{"compound": "WMoO6", "space_group": "P4/mmm", "system": "at 7.5 GPa", "method": "revTPSS", "atomic volume [Å^3/atom]": 14}
{"compound": "Pb2SnTaO6", "space_group": "P4/mmm, No. 123", "method": "SevenNet-0 (machine-learned potential)", "atomic volume [Å^3/atom]": 14}
{"compound": "HfZr6TiN8", "space_group": "P2/m, No. 10", "method": "PET-OMat-S (machine-learned potential)", "atomic volume [Å^3/atom]": 12}
{"compound": "Cd3PAs", "space_group": "P3m1", "system": "at 2 GPa", "method": "revPBE+D3(BJ)", "atomic volume [Å^3/atom]": 21}
{"compound": "PdP6H12O4", "space_group": "C2/m, No. 12", "method": "r2SCAN+rVV10", "atomic volume [Å^3/atom]": 13}
{"compound": "Sc2InAlN4", "space_group": "Pmmm", "system": "at 5 GPa", "method": "PBEsol", "atomic volume [Å^3/atom]": 11}
{"compound": "elpasolite Cs2LiLaCl6", "space_group": "Fm-3m", "system": "at 4 GPa", "method": "PBEsol+D3(BJ)", "atomic volume [Å^3/atom]": 25}
{"compound": "In3GaAlP5", "space_group": "Imm2", "method": "r2SCAN", "atomic volume [Å^3/atom]": 23}
{"compound": "TiSi2O6", "space_group": "C2, No. 5", "system": "-2.4% biaxial strain in the (001) plane", "method": "AM05+U", "atomic volume [Å^3/atom]": 15}
{"compound": "Sc2GaN3", "space_group": "Immm, No. 71", "method": "PET-OMat-S (machine-learned potential)", "atomic volume [Å^3/atom]": 11}
{"compound": "Mo7W", "space_group": "Im-3m, No. 229", "method": "PBEsol", "atomic volume [Å^3/atom]": 15}
{"compound": "SrTiSi2", "space_group": "Pmc21", "system": "at 4 GPa", "method": "PET-OMAD-S (machine-learned potential)", "atomic volume [Å^3/atom]": 20}
{"compound": "In5Al3N4P4", "space_group": "P3m1, No. 156", "method": "PET-OMAD-S+D3(BJ) (machine-learned potential)", "atomic volume [Å^3/atom]": 18}
{"compound": "GaAlInP3", "space_group": "P1, No. 1", "method": "PBEsol", "atomic volume [Å^3/atom]": 22}
{"compound": "YScTa2O8", "space_group": "P2, No. 3", "method": "MACE-MPA-0 (machine-learned potential)", "atomic volume [Å^3/atom]": 13}
{"compound": "GeZn5O6", "space_group": "P3m1, No. 156", "method": "PBE", "atomic volume [Å^3/atom]": 13}
{"compound": "InGa3P3As", "space_group": "P3m1, No. 156", "method": "GFN1-xTB (tight binding)", "atomic volume [Å^3/atom]": 23}
{"compound": "ScGa3N4", "space_group": "Pm, No. 6", "method": "GFN1-xTB (tight binding)", "atomic volume [Å^3/atom]": 12}
{"compound": "Cr5Fe3O14", "space_group": "P31m, No. 157", "method": "PBE+U", "atomic volume [Å^3/atom]": 16}
{"compound": "AlBNSb", "space_group": "Pmm2, No. 25", "method": "vdW-DF-C09", "atomic volume [Å^3/atom]": 16}
{"compound": "14H-silicon carbide", "space_group": "P3m1, No. 156", "expt.": "volume 10.35 Å³/atom (diffraction)", "method": "PET-MAD-S 1.6 (machine-learned potential)", "atomic volume [Å^3/atom]": 10}
{"compound": "HfTiO4", "space_group": "I-4m2", "system": "-2.4% biaxial strain in the (001) plane", "method": "PBEsol", "atomic volume [Å^3/atom]": 12}
{"compound": "Sr2ZrTiO6", "space_group": "I4/m, No. 87", "method": "rigid-ion Morse (force field)", "atomic volume [Å^3/atom]": 13}
{"compound": "sodium ferrate(V)", "space_group": "Pmn21, No. 31", "system": "-0.8% biaxial strain in the (001) plane", "method": "MACE-MPA-0 (machine-learned potential)", "atomic volume [Å^3/atom]": 13}
{"compound": "W2Ni", "space_group": "Fm-3m, No. 225", "method": "PBEsol", "atomic volume [Å^3/atom]": 16}
{"compound": "Ti4CN3", "space_group": "C2/m, No. 12", "system": "+1.6% uniaxial strain along [100]", "method": "GFN1-xTB (tight binding)", "atomic volume [Å^3/atom]": 9}
{"compound": "MgCd3O4", "space_group": "P3m1, No. 156", "system": "-0.5% uniaxial strain along [0001]", "method": "PET-OMAD-S (machine-learned potential)", "atomic volume [Å^3/atom]": 15}
{"compound": "TiTa2W3", "space_group": "P2/m, No. 10", "system": "-1.2% biaxial strain in the (100) plane", "method": "optB88-vdW", "atomic volume [Å^3/atom]": 17}
{"compound": "Ni3Fe", "space_group": "R-3m, No. 166", "system": "+3% biaxial strain in the (0001) plane", "expt.": "unstrained Ni3Fe (Pm-3m): volume 11.14 Å³/atom (diffraction)", "method": "EAM (force field)", "atomic volume [Å^3/atom]": 11}
{"compound": "AlBSb2", "space_group": "Amm2", "method": "r2SCAN+rVV10", "atomic volume [Å^3/atom]": 23}
{"compound": "Pb2TiNbSe6", "space_group": "P-3m1", "method": "PBE", "atomic volume [Å^3/atom]": 26}
{"compound": "Mg2PdZn", "space_group": "P4/mmm, No. 123", "system": "+1% uniaxial strain along [001]", "method": "revPBE", "atomic volume [Å^3/atom]": 17}